DFT results

At the PBEsol level, AlNb6As (Pm-3) shows a ΔHf of -0.3 eV/atom.
At the r²SCAN+D3(BJ) level, AlB5N6 (P-62m) (+3% uniaxial strain along [1-100]) (remark: doubtful) shows a harmonic mean of the directional hole effective masses of 1.165 m₀.
At the PBEsol level, a nanosheet of ZrSeTe (in-plane uniaxial ε = +1.6%, ⊥ shortest lattice translation, other dimensions kept constant) shows a mean distance to the closest neighbouring atom of 2.736 Å, a vertical distance between the top and bottom atoms of 3.355 Å, a shortest center-to-vertex distance in the Te coordination polyhedron of 2.899 Å and a longest center-to-vertex distance in the Te coordination polyhedron of 2.904 Å.
Measurements on unstrained GaMn3N (Pm-3m) find a volume of 11.85 Å³/atom (diffraction). At the PBE level, GaMn3N (Pm-3m) (biaxially strained by +1% in the (001) plane) shows a volume of 11 Å³/atom.
At the r2SCAN level, a sheet of HfSnS2Se2 (+1.5% uniaxial strain in its plane, at right angles to a shortest lattice vector) (remark: doubtful) shows an electron work function of 6.2 eV.
At the GFN1-xTB (tight binding) level, Pb3CdTe4 (Pm-3m) (biaxially strained by +0.8% in the (001) plane) shows a total energy per atom referenced to zero strain of 3.014 meV atom⁻¹ and a direction-averaged in-plane stress σip (positive for tension) of 1.914 GPa.
At the AM05 level, MnVP2 (Pmn21) (-3% uniaxial strain along [100]) shows a volume of 12 Å³/atom.
According to PBEsol, ordered Sc0.5In0.5N (R-3m) (biaxially strained by -1% in the (0001) plane) has a calculated smallest valence-to-conduction band gap at the same k-point of 1.389 eV.
According to PBE, Ba2LiNaAs2 (P-62m) (under biaxial strain of +3% in the (10-10) plane, other dimensions fixed) has a mean distance to the closest neighbouring atom of 3.132 Å, a shortest center-to-vertex distance in the Na coordination polyhedron of 3.105 Å and a longest center-to-vertex distance in the Na coordination polyhedron of 3.896 Å.
According to PBEsol, RbCsSiBrI5 (Imm2) (biaxially strained by +2.4% in the (001) plane) (remark: doubtful: the gap is so narrow that the bands may be inverted) has a CBM effective mass of 0.25 m₀.
According to PBE, CuNiHf2 (Amm2) (biaxially strained by +1% in the (001) plane) has a density of states within about 0.2 eV of the Fermi energy of 0.973 states/eV per atom, a mean magnitude of the group velocity on the Fermi surface of 2.251 10⁵ m/s, a total energy per atom referenced to zero strain of 2.022 meV atom⁻¹ and a direction-averaged in-plane stress σip (positive for tension) of 1.836 GPa.
In experiments on CrSb (P63/mmc), the ordered moment is 2.7 μB (B8_1 (NiAs type), for Cr, given as 2S, below Neel point, neutron diffraction). According to PBE, NiAs-type CrSb has a density of states within about 0.2 eV of the Fermi energy of 0.578 states/eV per atom, a spin polarisation in the vicinity of the Fermi level of 21.62 % and a highest spin magnetic moment among all atomic sites of 2.460 Bohr magnetons.
In experiments on ScAlO3 (Pnma), the volume is 9.30 Å³/atom (293 K, diffraction). At the PBEsol level, ScAlO3 (R-3) (R3 order with 57% unlike pairs) shows a volume of 10 Å³/atom.
According to PET-OMAD-S (machine-learned potential), Pt2Sb3 (P6_3/mmc) has a lowest zone-centre optic mode frequency (negative when imaginary) of 24.84 cm⁻¹.
At the r2SCAN level, MoW2Si6 (C222) (biaxially strained by -1% in the (001) plane) (remark: doubtful: so small a gap may close between the k-points) shows a calculated energy band gap of 0.0 eV.
At the r2SCAN level, CoCuSi2 (Pmc21) (+2% biaxial strain in the (001) plane) shows a density of states within about 0.2 eV of the Fermi energy of 0.297 states/eV per atom.